Computed values

Formula  Space group  Case  measured  Method  Compression modulus [GPa]
MoPd4  R-3m  -  -  r²SCAN  202
LaAu2Zn2  I4/mmm  -  -  HSE06  85
Ti3Ge  Pm-3n  -  -  MACE-MPA-0 (machine-learned potential)  147
IrGeTe4  P2/m  -  -  rVV10  54
Nb8In  I4/mmm  -  -  PET-OMAD-S (machine-learned potential)  142
MgGeSbAs  Ama2  58% unlike-species pairs, C2 ordering  -  MACE-MPA-0 (machine-learned potential)  43
BaLiPt  P4/nmm  -  -  PET-MAD-S 1.6 (machine-learned potential)  37
TaMnPd6  P4/mmm  -  -  r²SCAN  191
ScTiNi4Al2  P-6m2  -  -  SevenNet-l3i5 (machine-learned potential)  152
ZnSnCl6  P-3  -  -  PET-MAD-S 1.6+D3(BJ) (machine-learned potential)  23
CaH2  P4/nmm  -  -  CHGNet 0.3.0+D3(BJ) (machine-learned potential)  41
orthorhombic perovskite MgTiO3  -  -  MgTiO3 (R-3): bulk modulus 161 GPa (single crystal, high-pressure single-crystal X-ray diffraction)  PBEsol  194